First-principles data

A neutral cobalt antisite on the platinum site in RuCo2PtAl4 in Cmmm (biaxial ε_∥ = -1.5% on (001) ≡ {100}_tet, 32 atoms/cell, μ_i from the pure elements) was studied in MACE-MPA-0 (machine-learned potential), where its defect formation energy equals 0.96 eV. Within PBE, the (100) surface plane of Ni3Sn in Pmmn (10.5 Å thick film) (remark: doubtful: it includes the strain energy of another functional's geometry) is found to have a surface energy per unit area of 1.26 J/m2. Na2Al2SiGe in P4mm was studied in PBEsol, where its density of states N(E) averaged over approximately E_F ± 0.4 eV equals 0.165 states/eV per atom. The (001) surface plane of beta-Ga2O3 in C2/m (16.8 Å thick film) was studied in r²SCAN, where its EA equals 5.17 eV. Measurements on Ga2O3 (C2/m) find an electron affinity of 4 eV. Within PBEsol, the (001) surface of Ni3Al4 in C2/m (4.5 Å film) is found to have a vacuum work function of 4.51 eV. Within PBEsol, the (100) surface plane of ordered HgS0.2Te0.8 in Imm2 (4.5 Å thick film) is found to have a valence band maximum below the vacuum level of 5.11 eV. HfTa2Si6 in C222 was studied in LDA, where its calculated band gap equals 0.00 eV. Mg3SnSe4 in Pm-3m was studied in WC, where its K_0 equals 62 GPa. Neutral copper in an interstitial position in CuAu-ordered GaP0.5As0.5 (periodic cell with 32 atoms) was studied in LDA, where its maximum host-atom displacement Δr_max equals 0.067 Å. Within PBEsol+D3, a neutral Sb interstitial in PbSb2O6-type SrSb2O6 in P-31m (27-atom cell, from the pure elements) is found to have a defect formation energy of 3.08 eV. Within PBEsol, bismuth on the selenium site (site 1 of 3) in a sheet of PdTa2S3Se3 (1 out of 9) is found to have a density of states N(E) averaged over approximately E_F ± 0.4 eV of 0.218 states/eV per atom. Within PBE, niobium on the tungsten site in ordered W0.5Mo0.5O3 in P4mm (1 out of 4) is found to have an a-axis length of 5.352 Å, a cell length c of 4.081 Å, an average nearest-neighbor distance at the 5-coordinate dopant site of 1.942 Å and a relative change in volume per atom of 1.175 %. Within PET-OMat-S (machine-learned potential), the (110) surface plane of sphalerite ZnTe (4.3 Å thick film) is found to have a surface energy per unit area of 0.19 J/m2. Experimentally, the (110) surface of ZnTe (F-43m) has a surface energy of 0.56 J/m² ((110) face, fracture energy, fracture experiments). Rb2PdC2 in P-3m1 was studied in PET-OMat-S+D3(BJ) (machine-learned potential), where its volume per atom equals 26.2 A^3/atom. In experiments on it, the volume is 26.30 Å³/atom (diffraction). Within PBEsol, the (100) surface of Fe5Ni2 in C2/m (12.2 Å film) is found to have a mean nearest-neighbor separation of 2.402 Å, a vertical distance between the film's topmost and bottommost nuclei of 11.29 Å and a shortest interatomic distance of 2.339 Å. The (100) surface plane of tetragonal ZrOS (7.2 Å thick film) was studied in SevenNet-0+D3(BJ) (machine-learned potential), where its surface energy per unit area equals 1.39 J/m2. Within revPBE+D3(BJ), a neutral vacant aluminum site (next to 1 Al and 3 S) in a sheet of ordered AlSe0.5S0.5 (periodic cell with 36 atoms) (remark: doubtful) is found to have a vacuum work function of 5.41 eV. The (0001) surface plane of α-Zr in P63/mmc (15.4 Å thick film) was studied in PBEsol, where its mean nearest-neighbor separation equals 3.072 Å, its vertical distance between the film's topmost and bottommost nuclei equals 12.57 Å and its shortest interatomic distance equals 3.028 Å. The (110) surface plane of zinc-blende InSb in F-43m (4.7 Å thick film) was studied in PBE, where its valence band maximum below the vacuum level equals 4.80 eV. In experiments on it, the ionisation energy is 4.77 eV (single crystal, (110) face, photoelectric threshold). Within r²SCAN, CuPt-type GaAs0.5Sb0.5 is found to have an a-axis length of 4.177 Å and a cell length c of 20.48 Å. The (010) surface plane of In2AlSb2As in Imm2 (19.9 Å thick film) was studied in MACE-MPA-0 (machine-learned potential), where its surface energy per unit area equals 0.39 J/m2. Within PET-OMat-S+D3(BJ) (machine-learned potential), the (010) surface of LiTaO3 in Cmcm (11.3 Å film) is found to have a surface energy per unit area of 2.93 J/m2. Within SCAN, a neutral H interstitial in Sn2GeSiO8 in Cmmm (24-atom cell) is found to have a calculated largest E_g near the Fermi energy of 1.676 eV and a calculated E_LUMO − E_HOMO of 0.000 eV. Within PBE, a neutral antimony antisite on the yttrium site in a sheet of GeYSbTe4 (periodic cell with 28 atoms) (remark: doubtful) is found to have a vacuum work function of 3.94 eV.